DFT results

## orthorhombic V3Zn in Pmm2, orthorhombic
PBE results
DOS near E_F (about ±0.2 eV): 1.185 states/eV per atom

## monoclinic WMoP2As2 in Cm, monoclinic
AM05 results
DOS near E_F (about ±0.2 eV): 0.184 states/eV per atom

## ZrSi in Cmmm
rSCAN results
DOS near E_F (about ±0.2 eV): 0.410 states/eV per atom

## TiSSe, 2D form
rSCAN results
DOS near E_F (about ±0.2 eV): 0.139 states/eV per atom

## cubic MgGd in Pm-3m, cubic, at the lattice parameters of MgSc
PBE results
DOS near E_F (about ±0.2 eV): 0.960 states/eV per atom
Fermi velocity averaged over the Fermi surface: 3.252 10⁵ m/s
spin polarisation near the Fermi level: -17.21 %
largest atomic spin magnetic moment: 7.153 μ_B

## MoSi2-type Hf2Cu in I4/mmm, tetragonal
r2SCAN results
DOS near E_F (about ±0.2 eV): 0.462 states/eV per atom
Fermi velocity averaged over the Fermi surface: 3.999 10⁵ m/s

## orthorhombic SnPb2SiGe4 in Amm2, orthorhombic, +1.5% biaxial strain parallel to (010)
PBE results
remark: doubtful: the average over energy may be far from the value at the Fermi level itself, and can even change the other way
DOS near E_F (about ±0.2 eV): 0.143 states/eV per atom

## rhombohedral Si3C2 in R3m, rhombohedral, -4.5% (0001) biaxial strain, out-of-plane dimension fixed
LDA results
DOS near E_F (about ±0.2 eV): 0.110 states/eV per atom

## tetragonal WGe2 (tungsten digermanide) in I4/mmm, tetragonal
rSCAN results
DOS near E_F (about ±0.2 eV): 0.221 states/eV per atom
Fermi velocity averaged over the Fermi surface: 4.729 10⁵ m/s

## A15 Zr3Au in Pm-3n
PBEsol results
DOS near E_F (about ±0.2 eV): 1.059 states/eV per atom

## MoRu2Al in Fm-3m, at 6 GPa
r2SCAN+rVV10 results
DOS near E_F (about ±0.2 eV): 0.856 states/eV per atom
Fermi velocity averaged over the Fermi surface: 2.627 10⁵ m/s

## hcp Co in P63/mmc
r2SCAN results
remark: doubtful
DOS near E_F (about ±0.2 eV): 0.816 states/eV per atom

## trigonal AsBNP in P3m1, trigonal
revPBE+D3(BJ) results
DOS near E_F (about ±0.2 eV): 0.351 states/eV per atom
Fermi velocity averaged over the Fermi surface: 4.237 10⁵ m/s

## rhombohedral PtPd4 in R-3m, rhombohedral, uniaxial strain ε = +2% along [0001]
r2SCAN results
DOS near E_F (about ±0.2 eV): 1.844 states/eV per atom

## delta-hafnium nitride, +2.4% biaxial strain parallel to (001)
PBE results
DOS near E_F (about ±0.2 eV): 0.307 states/eV per atom
Fermi velocity averaged over the Fermi surface: 10.60 10⁵ m/s

## rhombohedral Al3Pt2 in R-3m, rhombohedral, at the lattice parameters of Al3Ni2
PBEsol results
remark: doubtful
DOS near E_F (about ±0.2 eV): 0.438 states/eV per atom

## ThNi2P2 in P4/nmm, +2.25% biaxial strain in the (100) plane
r2SCAN+rVV10 results
DOS near E_F (about ±0.2 eV): 0.415 states/eV per atom

## orthorhombic FePdB2 in Amm2, orthorhombic, +2.4% (001) biaxial strain, out-of-plane dimension fixed
PBE results
DOS near E_F (about ±0.2 eV): 0.417 states/eV per atom
Fermi velocity averaged over the Fermi surface: 3.381 10⁵ m/s
spin polarisation near the Fermi level: -23.67 %
largest atomic spin magnetic moment: 1.641 μ_B
average in-plane stress (tensile positive): 11.19 GPa

## tetragonal W2MoGe3Si3 in I4mm, tetragonal
WC results
DOS near E_F (about ±0.2 eV): 0.170 states/eV per atom

## orthorhombic Si2Al3 in Immm, orthorhombic
LDA results
DOS near E_F (about ±0.2 eV): 0.413 states/eV per atom

## rhombohedral B2NAs in R3m, rhombohedral
rSCAN results
DOS near E_F (about ±0.2 eV): 0.022 states/eV per atom

## cubic RuAl (ruthenium aluminide) in P2_13, cubic, at the lattice parameters of RuSi
LDA results
DOS near E_F (about ±0.2 eV): 0.678 states/eV per atom
polycrystalline shear modulus in the Voigt-Reuss-Hill approximation: 98.89 GPa
VRH Young's modulus: 264.7 GPa
C11: 380.5 GPa
C12: 218.7 GPa
C44: 113.1 GPa
experiment: unstrained RuAl (Pm-3m): shear modulus 106 GPa (polycrystal, experimental column of Table 8), Young's modulus 267 GPa

## tetragonal TiNbO4 in I-4m2, tetragonal
AM05 results
DOS near E_F (about ±0.2 eV): 0.598 states/eV per atom
spin polarisation near the Fermi level: 51.82 %
largest atomic spin magnetic moment: 0.373 μ_B

## fluorite-type cobalt disilicide, uniaxial strain ε = -1.2% along [111]
PBEsol results
DOS near E_F (about ±0.2 eV): 0.336 states/eV per atom
Fermi velocity averaged over the Fermi surface: 7.569 10⁵ m/s
strain energy: 1.524 meV atom⁻¹
stress along the uniaxial loading direction (positive for tension): -3.178 GPa

## monoclinic TiNbAl6 in C2/m, monoclinic, -2.4% biaxial strain parallel to (100)
PBEsol results
DOS near E_F (about ±0.2 eV): 0.295 states/eV per atom
strain energy: 18.76 meV atom⁻¹
average in-plane stress (tensile positive): -8.254 GPa

## monoclinic Ni3Au3Sn2 in Pm, monoclinic
PBEsol results
remark: doubtful: the average over energy may be far from the value at the Fermi level itself, and can even change the other way
DOS near E_F (about ±0.2 eV): 0.514 states/eV per atom

## CrW3C2N2 in Fmm2
r2SCAN results
DOS near E_F (about ±0.2 eV): 0.374 states/eV per atom

## Hg in P6/mmm, +1.6% uniaxial strain along [0001]
PBE results
remark: doubtful
DOS near E_F (about ±0.2 eV): 0.148 states/eV per atom

## NiAs-type SnCu, uniaxial strain ε = -1.5% along [0001]
LDA results
DOS near E_F (about ±0.2 eV): 0.309 states/eV per atom
Fermi velocity averaged over the Fermi surface: 12.08 10⁵ m/s
stress along the uniaxial loading direction (positive for tension): -2.397 GPa

## tetragonal CsLaBi in I4/mmm, tetragonal
PBE results
DOS near E_F (about ±0.2 eV): 0.635 states/eV per atom

## WMoRu6 in P-6m2, -2.25% uniaxial strain along [1-100], other dimensions held
PBE results
DOS near E_F (about ±0.2 eV): 1.015 states/eV per atom
strain energy: 13.00 meV atom⁻¹
stress along the uniaxial loading direction (positive for tension): -12.85 GPa

## orthorhombic TiSi (titanium monosilicide) in Cmmm, orthorhombic
MS2 results
DOS near E_F (about ±0.2 eV): 0.539 states/eV per atom
Fermi velocity averaged over the Fermi surface: 4.764 10⁵ m/s